{"formula": "BaAl4S7", "sg": "Pmn21", "xc": "DFT (r2SCAN)", "atomic volume [Å³ per atom]": 23.0, "expt.": "volume 22.61 Å³/atom (293 K, diffraction)"}